Computed values

## orthorhombic tungsten molybdenum vanadium sulfide W₂MoVS₈ (Pmm2)
PBE+D3(BJ) results
lattice constant a: 3.150 Å
lattice constant b: 11.91 Å
lattice constant c: 5.461 Å

## Cu3Sn (P63/mmc), Cd substituting for Sn, 1 in 6
r2SCAN meta-GGA results
lattice constant a: 5.494 Å
lattice constant c: 4.285 Å
mean distance from the doped site to its 12 nearest neighbours: 2.738 Å
change in volume per atom: -0.526 %

## monoclinic silver oxide Ag₃O₄ (P2₁/c), substitutional Au on the Ag site (site 2 of 2), 16.7% Au substitution
DFT (PBEsol) results
lattice constant a: 3.696 Å
lattice constant c: 5.660 Å

## rhombohedral ordered In₀.₇₅Ga₀.₂₅P₀.₅As₀.₅ (R3m), substitutional Se on the As site (next to 3 Ga and 1 In), on 1 of 8 sublattice sites
r2SCAN meta-GGA results
lattice constant a: 4.195 Å
mean distance from the doped site to its 4 nearest neighbours: 2.662 Å
change in volume per atom: 1.271 %

## hexagonal ordered W₀.₇₅Mo₀.₂₅S₂ (P6̄m2)
r²SCAN+D3(BJ) results
lattice constant a: 3.169 Å
lattice constant c: 24.75 Å

## tetragonal cobalt sulfide Co₉S₈ (I4/mmm), substitutional Ga on the Co site (6-fold site), on 1 of 18 sublattice sites
r2SCAN meta-GGA results
lattice constant a: 6.964 Å
lattice constant c: 9.848 Å
mean distance from the doped site to its 6 nearest neighbours: 2.474 Å
change in volume per atom: 4.077 %

## BaFe2S3 (Cmcm)
DFT (PBEsol) results
lattice constant a: 8.589 Å
lattice constant b: 10.37 Å
lattice constant c: 5.120 Å
density: 5.029 g/cm³
mean distance to the nearest neighbour: 2.318 Å
shortest distance between two atoms: 2.141 Å
measured: a = 8.784, b = 11.219, c = 5.286 Å (diffraction, on the paper's own axes)

## GaAl5As6 (Pmm2), Sb substituting for As (site 2 of 4), 1 in 12
DFT (PBEsol) results
lattice constant a: 4.044 Å
lattice constant b: 12.14 Å
lattice constant c: 5.709 Å
mean distance from the doped site to its 4 nearest neighbours: 2.604 Å
change in volume per atom: 2.053 %

## rhombohedral intermetallic Ga₃Li (R3̄m), -1.6% biaxial strain in the (111) plane
DFT (PBE) results
lattice constant a: 5.681 Å
lattice constant c: 7.191 Å

## stumpflite (PtSb)
DFT (PBE) results
lattice constant a: 4.226 Å
lattice constant c: 5.537 Å
measured: a = 4.13 Å (NiAs type, X-ray diffraction)

## rhombohedral Zr₂CO (R3̄m)
DFT (PBE) results
lattice constant a: 3.287 Å
lattice constant c: 16.33 Å
density: 6.862 g/cm³
mean distance to the nearest neighbour: 2.305 Å
shortest distance between two atoms: 2.272 Å

## trigonal lanthanum yttrium oxide LaYO₃ (P3m1)
DFT (PBEsol) results
lattice constant a: 3.784 Å
lattice constant c: 17.70 Å

## monoclinic ordered KAgSi₀.₅Ge₀.₅O₃ (C2), substitutional Ni on the Ag site (site 2 of 2), on 1 of 6 sublattice sites
DFT (PBEsol) results
lattice constant a: 6.166 Å
lattice constant b: 10.87 Å
lattice constant c: 5.194 Å
mean distance from the doped site to its 2 nearest neighbours: 1.948 Å
change in volume per atom: -2.335 %

## Mo4S2Se5Te (P3m1)
r²SCAN+D3(BJ) results
lattice constant a: 3.295 Å
lattice constant c: 25.98 Å

## MnP2SnS6, sheet
DFT-LDA results
lattice constant a: 6.199 Å
mean distance to the nearest neighbour: 2.167 Å
height between the outermost atoms: 3.279 Å
mean distance from S to its nearest neighbour: 2.035 Å

## triclinic Ge₁₁Si (P1)
DFT (PBEsol) results
lattice constant a: 4.004 Å
lattice constant b: 6.941 Å
lattice constant c: 10.57 Å

## rhombohedral ordered Si₀.₅Ge₀.₁₂₅Sn₀.₃₇₅ (R3m)
DFT (PBEsol) results
lattice constant a: 4.126 Å
lattice constant c: 41.15 Å

## rhombohedral WS₂, substitutional P on the S site (site 1 of 2), on 1 of 24 sublattice sites
r²SCAN+D3(BJ) results
lattice constant a: 3.180 Å
lattice constant c: 18.30 Å
mean distance from the doped site to its 3 nearest neighbours: 2.424 Å
change in volume per atom: -0.858 %

## MoVSe4 (P-6m2), Cr substituting for Mo, 1 in 4
PBE+D3(BJ) results
lattice constant a: 3.273 Å
lattice constant c: 12.48 Å
mean distance from the doped site to its 6 nearest neighbours: 2.452 Å
change in volume per atom: -0.953 %

## trigonal Ti₂Si₃C₅ (P3m1)
r2SCAN meta-GGA results
lattice constant a: 3.170 Å
lattice constant c: 13.13 Å

## Hg2SSe (P3m1)
DFT (PBE) results
lattice constant a: 4.335 Å
lattice constant c: 7.102 Å

## Ga5AlN6 (P31m)
DFT (PBEsol) results
lattice constant a: 5.488 Å
lattice constant c: 5.156 Å
density: 5.675 g/cm³
mean distance to the nearest neighbour: 1.922 Å
shortest distance between two atoms: 1.893 Å

## trigonal HfNbCN (P3m1), substitutional W on the Nb site, 25% W substitution
r2SCAN meta-GGA results
lattice constant a: 3.089 Å
lattice constant c: 5.459 Å
mean distance from the doped site to its 6 nearest neighbours: 2.200 Å
change in volume per atom: -1.171 %

## trigonal cadmium zinc telluride Cd₂ZnTe₃ (P3m1), substitutional Li on the Zn site, on 1 of 4 sublattice sites
DFT (PBEsol) results
lattice constant a: 4.482 Å
mean distance from the doped site to its 4 nearest neighbours: 2.699 Å
change in volume per atom: -0.060 %

## tetragonal ZrSiS (P4/nmm), -2.4% biaxial strain in the (001) plane
DFT (PBEsol) results
lattice constant a: 3.438 Å
lattice constant c: 8.164 Å
measured: unstrained ZrSiS (tetragonal PbFCl type, P4/nmm): a = 3.545, c = 8.058 Å (single crystal, 293 K, single-crystal X-ray diffraction)

## BiSbTe3 (R3m)
PBE+D3(BJ) results
lattice constant a: 4.322 Å
lattice constant c: 29.97 Å
density: 7.330 g/cm³
mean distance to the nearest neighbour: 3.058 Å
mean spacing of the layers: 9.991 Å

## tetragonal intermetallic W₄Ag (I4/mmm)
DFT (PBEsol) results
lattice constant a: 3.224 Å
lattice constant c: 15.38 Å
density: 17.52 g/cm³
mean distance to the nearest neighbour: 2.698 Å
shortest distance between two atoms: 2.671 Å

## trigonal ordered W₀.₅Mo₀.₅SeTe (P3m1), substitutional S on the Se site (site 1 of 4), on 1 of 12 sublattice sites
r²SCAN+rVV10 results
lattice constant a: 3.411 Å
lattice constant c: 27.33 Å
mean distance from the doped site to its 3 nearest neighbours: 2.421 Å
change in volume per atom: -0.478 %

## cubic strontium magnesium rhenium oxide Sr₂MgReO₆ (Fm3̄m), substitutional F on the O site, on 1 of 24 sublattice sites
DFT (PBE) results
lattice constant a: 7.973 Å
mean distance from the doped site to its 2 nearest neighbours: 2.075 Å
change in volume per atom: 0.629 %

## rhombohedral ordered Hg₀.₈Cd₀.₂Se₀.₂Te₀.₈ (R3m)
DFT (PBEsol) results
lattice constant a: 4.553 Å
lattice constant c: 55.62 Å
density: 7.504 g/cm³
mean distance to the nearest neighbour: 2.766 Å
shortest distance between two atoms: 2.657 Å

## GeSi3O8 (C2/m)
DFT-LDA results
lattice constant a: 8.419 Å
lattice constant b: 5.451 Å
lattice constant c: 4.222 Å

## hexagonal palladium selenide PdSe (P6₃/mmc)
DFT (PBEsol) results
lattice constant a: 3.826 Å
lattice constant c: 5.641 Å
density: 8.610 g/cm³
mean distance to the nearest neighbour: 2.621 Å
shortest distance between two atoms: 2.621 Å
measured: PdSe (P42/m): density = 7.8 g/cm³